DFT results

- tetragonal ordered Hg$_{0.5}$Zn$_{0.5}$Te (#115): PBEsol formation energy -0.2 eV atom⁻¹
- 2H-SiC (P63mc), at 3 GPa: HSE03 theoretical electronic band gap 3.0 eV; vs experimental value: SiC (2H, P63mc) at ambient pressure: band gap 3.3 eV (indirect)
- CsCl-type cobalt monoaluminide: r²SCAN (remark: without LO-TO splitting) top zone-centre optical mode 350 cm⁻¹
- γ-TiAl (P4/mmm), +3% biaxial strain in the (001) plane, other dimensions held: EAM (force field) energy difference ΔE with respect to the unstrained lattice 24.88 meV/atom, average in-plane stress (σ$_{xx}$ + σ$_{yy}$)/2 (tensile > 0) 7.141 GPa
- K2Te (Fm-3m): r²SCAN conduction-band effective mass 0.32 m_0
- silver subfluoride (Ag2F) (P-3m1): PW91 volume per atom 15 A^3/atom; vs experimental value: volume 14.56 Å³/atom (diffraction)
- TaNbC (P3m1), 1 + 1 superlattice: AM05 ρ$_{0λ}$ along c 25.20 10⁻¹⁶ Ω m²
- tetragonal InAl$_{2}$P$_{2}$Sb (#119): PBEsol minimum optical phonon frequency ω$_{min}$ at the Γ point (imaginary modes negative) 66.46 cm⁻¹, average lattice thermal conductivity at 300 K 23.78 W m⁻¹ K⁻¹, 300 K lattice thermal conductivity (LTC) transverse to the c axis 27.69 W m⁻¹ K⁻¹, direction-averaged lattice contribution to the thermal conductivity at 300 K with every element isotopically pure 24.03 W m⁻¹ K⁻¹
- cubic Li$_{3}$AgCl$_{4}$ (#221): PET-OMAD-S (machine-learned potential) bulk modulus 41 GPa
- trigonal MoSi$_{3}$C$_{4}$ (#156): SCAN theoretical electronic band gap 0.0 eV
- tetragonal Nb$_{2}$Hf$_{2}$C$_{3}$ (#139): r²SCAN formation energy -0.8 eV atom⁻¹
- GaP (gallium monophosphide): PBEsol Hill-averaged shear modulus G$_{H}$ 52.68 GPa, E$_{VRH}$ 130.9 GPa, elastic stiffness constant C$_{11}$ 134.0 GPa, elastic stiffness constant C$_{12}$ 59.78 GPa, elastic stiffness constant C$_{44}$ 66.64 GPa; vs experimental value: shear modulus 55.3 GPa (isotropic average of measured elastic constants), Young's modulus 142 GPa, C11 140.5 GPa (zinc blende, 300 K), C12 62.03 GPa, C44 70.33 GPa (single crystal, 300 K)
- ZrMo$_{2}$ Laves phase, at a pressure of 2.5 GPa: r²SCAN electron-phonon coupling constant λ 0.292, electron mean free path λ (300 K) 9.951 nm
- CrB-type CaSi (Cmcm): PBE volume per atom 24 A^3/atom; vs experimental value: volume 24.22 Å³/atom (diffraction)
- CsCl-type ruthenium monoaluminide, (111)-plane biaxial strain: -2.25%: PBEsol product of resistivity and electron mean free path in the ab plane 5.347 10⁻¹⁶ Ω m², ρ$_{0λ}$ along c 5.558 10⁻¹⁶ Ω m², energy difference ΔE with respect to the unstrained lattice 19.29 meV/atom, average in-plane stress (σ$_{xx}$ + σ$_{yy}$)/2 (tensile > 0) -10.76 GPa
- orthorhombic ordered Si$_{0.5}$Ge$_{0.5}$ (#44): PBEsol Debye characteristic temperature from elastic data 387.3 K
- Sn3PbTe4 (Pm-3m): PBEsol volume per atom 31 A^3/atom
- orthorhombic ordered Si$_{0.5}$Ge$_{0.25}$Sn$_{0.25}$ (#25), (001)-plane biaxial strain: +0.75%: PBEsol minimum optical phonon frequency ω$_{min}$ at the Γ point (imaginary modes negative) 73.53 cm⁻¹
- cubic Na (elemental sodium) (#229): PBEsol elastic stiffness constant C$_{44}$ 6.37 GPa, orientationally averaged unscreened plasma frequency 6.030 eV, mean ρ$_{0}$ × λ over crystal directions 13.98 10⁻¹⁶ Ω m², Poisson's ratio ν$_{H}$ in the Hill approximation 0.340; vs experimental value: C44 4.2 GPa (bcc), plasma energy 5.7 eV (by fitting optical data), Poisson's ratio 0.315 (bcc, 90 K)
- α-titanium (#194), (0001)-plane biaxial strain: -2.4%: GFN1-xTB (tight binding) energy difference ΔE with respect to the unstrained lattice 17.77 meV/atom, average in-plane stress (σ$_{xx}$ + σ$_{yy}$)/2 (tensile > 0) -7.120 GPa
- antifluorite Rb2Se (Fm-3m): PET-MAD-S 1.6 (machine-learned potential) volume per atom 43 A^3/atom; vs experimental value: volume 42.97 Å³/atom (diffraction)
- cubic SrClF (strontium chloride fluoride) (#216): PET-OMAD-S (machine-learned potential) volume per atom 22 A^3/atom; vs experimental value: SrClF (P4/nmm): volume 19.74 Å³/atom (diffraction)
- rock-salt scandium monobismuthide: revTPSS theoretical electronic band gap 0.0 eV
- Ti2NbC2N (I4mm): PET-OMat-S (machine-learned potential) formation energy -1.1 eV atom⁻¹